Calculations on orthorhombic Al3PAs2 [Imm2, #44] with DFT (PBE) yield an energy of formation of -0.5 eV per atom.

With DFT (PBE), we obtain for MgZn3O4 [I-42m] (+1.5% biaxial strain in the (100) plane, other dimensions held) a calculated band gap of 1.2 eV. When MgZn3O4 (alloy, P63mc) is measured, the band gap is 3.83 eV (film, optical absorption).

Calculations on orthorhombic Cu3Ni3In2Sb2 [Pmm2, #25] ((001) in-plane biaxial strain of -3.6%) with DFT (PBEsol) yield a longest distance from In to its first shell of neighbours of 2.885 Å and a strain normal to the (001) plane of 4.235 %.

With Stillinger-Weber (force field), we obtain for tetragonal ordered ZnS0.5Se0.5 [P-4m2, #115] a shear modulus (Hill average) of 35.23 GPa, a Young's modulus (Hill average) of 92.76 GPa, an elastic constant C11 of 122.0 GPa, an elastic constant C12 of 55.14 GPa, an elastic constant C13 of 69.57 GPa and an elastic constant C33 of 127.8 GPa.

With DFT (PBEsol), we obtain for Sr2ZrTiO6 [Fm-3m] (on the lattice of Ba2ZrTiO6) (remark: without LO-TO splitting) a top optical phonon of 778 cm⁻¹.

With MACE-MPA-0+D3(BJ) (machine-learned potential), we obtain for alpha-MgCl2 [R-3m] (+2.4% biaxial strain in the (0001) plane) a lowest optical phonon at the zone centre (negative if imaginary) of 151.0 cm⁻¹.

Calculations on hexagonal NbMoAs2 [P-6m2, #187] (shear strain of +1.2% between the [1-100] and [11-20] directions) with PET-OMat-S (machine-learned potential) yield an energy relative to the unstrained cell of 0.447 meV/atom and a shear stress of 0.748 GPa.

With mBJ, we obtain for rhombohedral KScO2 [R-3m, #166] (+3% uniaxial deformation along [1-100]) a calculated smallest direct gap of 5.549 eV.

Calculations on alpha-molybdenum diboride [P6/mmm, #191] ((0001) in-plane biaxial strain of -3%) with BLYP yield a density of states within about 0.2 eV of the Fermi level of 0.577 states/eV per atom, a mean Fermi velocity of 5.658 10⁵ m/s, an energy relative to the unstrained cell of 30.84 meV/atom and a mean in-plane stress, positive in tension of -18.17 GPa.

Calculations on Sc2Ge2Te5 [P-3m1] (-3.6% uniaxial strain along [0001]) with rev-vdW-DF2 yield an energy relative to the unstrained cell of 5.983 meV/atom and a uniaxial stress, positive in tension of -1.889 GPa.

Calculations on orthorhombic ordered In0.75Al0.25Sb [Pmm2, #25] with PBE0 yield a calculated band gap of 1.5 eV.

With DFT (PBEsol), we obtain for orthorhombic Zr2NbRu3Si3 [Amm2, #38] (-2% uniaxial deformation along [010]) a density of states within about 0.2 eV of the Fermi level of 0.592 states/eV per atom, an energy relative to the unstrained cell of 4.731 meV/atom and a uniaxial stress, positive in tension of -5.083 GPa.

With DFT-LDA, we obtain for tetragonal LiSr2CoN2 [P42/mnm, #136] (ferromagnetic) a largest spin moment on one atom of 1.453 μB.

With DFT (PBE), we obtain for rhombohedral Ga3Al2N2As3 [R3m, #160] an energy of formation of -0.2 eV per atom.

With DFT-LDA, we obtain for rhombohedral ordered Si0.6Ge0.4 [R-3m, #166] a volume of 16 Å³ per atom.

With PBE+D4, we obtain for rhombohedral TlInP2 [R3m, #160] a volume of 27 Å³ per atom.